DFT results

formula & space group & case & theory & remark & result & experiment \\
\hline
YCo$_{2}$BGe & I4mm & - & PBEsol & - & resistivity ρ at 300 K 14.2 μΩ-cm & - \\
NaCaAt$_{3}$ & P6$_{3}$/mmc & - & r²SCAN & - & lattice parameter along the a axis 8.536 Å; lattice constant c 7.705 Å; calculated density 4.734 g/cm^3; average distance from each atom to its closest neighbor 3.415 Å; minimum first-shell distance around At 3.201 Å; longest At bond length in the first coordination shell 3.201 Å & - \\
IrIn$_{2}$ & Fm$\bar{3}$m & - & SCAN & - & density of electronic states g(E) within roughly 0.2 eV on either side of the Fermi level 0.458 states/eV per atom; mean Fermi velocity ⟨v$_{F}$⟩ 8.659 10⁵ m/s & - \\
CdGa4P4Se & R3m & -1% uniaxial strain along [0001] & DD-r2SCANH & - & calculated band-gap energy 2.27 eV & - \\
A15 V3Pt & Pm-3n & +1.5% uniaxial strain along [110] & PBEsol & - & density of electronic states g(E) within roughly 0.2 eV on either side of the Fermi level 1.422 states/eV per atom; energy relative to the unstrained structure 2.390 meV/atom; longitudinal stress in uniaxial tension (+) or compression (−) 3.769 GPa & - \\
HfOsP & P$\bar{6}$2m & - & PBEsol & - & E$_{form}$ -0.95 eV/atom & - \\
D022 VPd$_{3}$ & - & biaxially strained by +1% in the (001) plane & HSE06 & doubtful: the cells may be in different spin or electronic states, so their differences needn't come from the stated change & energy relative to the unstrained structure -32.55 meV/atom & - \\
LaYO$_{2}$ & R$\bar{3}$m & - & HSE06 & - & E$_{form}$ -3.02 eV/atom & - \\
ThOHBr & R$\bar{3}$m & - & r2SCAN+D3(BJ) & - & calculated minimum direct energy gap 4.102 eV & - \\
InYAl & P6$_{3}$/mmc & - & MACE-MPA-0 (machine-learned potential) & - & incompressibility 55 GPa & - \\
Zr$_{2}$Si (dizirconium silicide) & I4/mcm & - & r²SCAN & - & lattice parameter along the a axis 6.628 Å; lattice constant c 5.299 Å; calculated density 6.007 g/cm^3; average distance from each atom to its closest neighbor 2.768 Å & a = 6.568 Å (CuAl2 type), density 6.04 g/cm³ (Al2Cu type) \\
FrRb$_{2}$TaO$_{4}$ & I$\bar{4}$2m & biaxially strained by +2% in the (001) plane & PBEsol & - & energy relative to the unstrained structure 2.493 meV/atom; mean biaxial stress (tension positive) 0.878 GPa & - \\
CaV$_{2}$O$_{6}$ (calcium metavanadate) & C2/m & +0.5% uniaxial strain parallel to [001] & r²SCAN & without LO-TO splitting & ω$_{max}$(Γ) 1002 cm^-1 & unstrained CaV2O6 (C2/m): highest zone-centre phonon 958 cm⁻¹ (powder, Raman spectroscopy) \\
Cs$_{3}$KS$_{2}$ & P$\bar{4}$m2 & - & r²SCAN & - & electron effective mass 0.37 m_e & - \\
ZrTi$_{2}$S$_{5}$Se & P3m1 & - & r2SCAN+D3(BJ) & without LO-TO splitting & ω$_{max}$(Γ) 379 cm^-1 & - \\
Zr$_{2}$NbSb & Ama2 & - & SevenNet-0 (machine-learned potential) & without LO-TO splitting & ω$_{max}$(Γ) 217 cm^-1 & - \\
InAl$_{5}$Sb$_{6}$ & P3m1 & - & LDA & doubtful: it includes the strain energy of another functional's geometry & E$_{form}$ -0.16 eV/atom & - \\
Pd$_{3}$In$_{2}$Ge & P6/mmm & - & MACE-MPA-0 (machine-learned potential) & - & volume 20.3 Å³ per atom & - \\
Ba$_{2}$ZnCuP$_{2}$ & P$\bar{6}$m2 & - & r2SCAN+rVV10 & - & E$_{form}$ -0.87 eV/atom & - \\
VCrNi$_{8}$ & P4/m & - & HSE06 & - & polycrystalline longitudinal elastic wave velocity v$_{l}$ 6.245 km/s; speed of sound (shear waves, polycrystal) 3.109 km/s; θ$_{D}$ from elastic constants 473.0 K & - \\
Ga$_{2}$Se$_{2}$Te & I4$_{1}$md & -2% uniaxial strain parallel to [001] & r²SCAN & - & lowest optical-branch frequency at the BZ center (negative for an imaginary mode) 45.65 cm^-1; average κ$_{L}$ at 300 K 3.236 W m⁻¹ K⁻¹; lattice contribution to the thermal conductivity normal to the c axis at 300 K 3.354 W m⁻¹ K⁻¹; κ$_{L}$ along the c axis at 300 K 2.999 W m⁻¹ K⁻¹; κ$_{l}$,avg (300 K, no isotope scattering) 3.286 W m⁻¹ K⁻¹ & - \\
BiSbGeO$_{5}$ & Cm & - & r2SCAN+D3(BJ) & doubtful: it includes the strain energy of another functional's geometry & mixing energy relative to Bi$_{2}$GeO$_{5}$ and Sb$_{2}$GeO$_{5}$ in the Cmc21 structure 6.157 meV/atom & - \\
scheelite-type lutetium vanadate & - & under 20 GPa & r²SCAN & - & lowest optical-branch frequency at the BZ center (negative for an imaginary mode) 127.8 cm^-1 & - \\
Pt$_{3}$In & Cmmm & - & r²SCAN & - & volume 16.3 Å³ per atom & Pt3In (Pm-3m): volume 15.86 Å³/atom (diffraction) \\